{"formula": "Hf3TaS3Se5", "sg": "Pm", "xc": "PBE+D3(BJ)", "lattice constant a [Å]": 5.986, "lattice constant b [Å]": 3.595, "lattice constant c [Å]": 12.47, "density [g/cm³]": 7.473, "mean distance to the nearest neighbour [Å]": 2.561, "β of the conventional cell [°]": 90.08}
{"formula": "(11-20) MgZn2O3 surface", "sg": "P3m1", "case": "8.2 Å film", "xc": "HSEsol", "calculated smallest direct gap [eV]": 3.247, "measured": "MgZn2O3 (alloy, P63mc): band gap 3.99 eV (film, optical transmission)"}
{"formula": "LaY5Ta2O14", "sg": "C2/m", "xc": "MACE-MPA-0 (machine-learned potential)", "remark": "doubtful: the cell and its end members may not have kept one structure", "energy of mixing from La3TaO7 and Y3TaO7 in the Cmcm structure [meV/atom]": -14.17}
{"formula": "ordered MoS1.5Te0.5", "sg": "P3m1", "case": "neutral sulfur-site vacancy (V_S) (site 3 of 3), 24-atom cell", "xc": "DFT-LDA", "largest spin moment on one atom [μB]": 0.000}
{"formula": "bcc Mo", "xc": "DFT (PBEsol)", "lattice constant a [Å]": 3.132, "density [g/cm³]": 10.38, "mean distance to the nearest neighbour [Å]": 2.712, "shortest distance between two atoms [Å]": 2.712, "measured": "a = 3.146 Å (bcc, 298 K), density 10.2 g/cm³ (bcc, 298 K)"}
{"formula": "ordered Cd0.25Zn0.75S0.75Se0.25", "sg": "R3m", "case": "bismuth substitutional on cadmium (Bi_Cd), 1 in 4", "xc": "r2SCAN+rVV10", "net spin moment of the cell [μB]": 1, "largest spin moment on one atom [μB]": 0.403}
{"formula": "Pt2Y", "sg": "Fd-3m", "case": "neutral yttrium-site vacancy (V_Y), 24-atom cell, Y-rich", "xc": "DFT-LDA", "formation energy [eV]": 2.6}
{"formula": "Al2NP", "sg": "P3m1", "case": "(11-20) surface, 8.7 Å film", "xc": "HSE06 hybrid DFT", "ionization energy [eV]": 5.5}
{"formula": "NbW4", "sg": "R-3m", "case": "(0001) surface, 13.9 Å film", "xc": "DFT (PBE)", "density of states within about 0.2 eV of the Fermi level [states/eV per atom]": 0.745}
{"formula": "MgZnTe2", "sg": "P3m1", "case": "(11-20) surface, 6.7 Å film", "xc": "PBE0@PBE", "calculated band gap [eV]": 3.7}
{"formula": "SrSi2", "sg": "R-3m", "case": "neutral silicon-site vacancy (V_Si), 36-atom cell", "xc": "DFT (PBE)", "density of states within about 0.4 eV of the Fermi level [states/eV per atom]": 0.304}
{"formula": "(010) SnS surface", "sg": "Pnma", "case": "8.0 Å film", "xc": "DFT (PBEsol)", "surface energy [J/m2]": 0.4}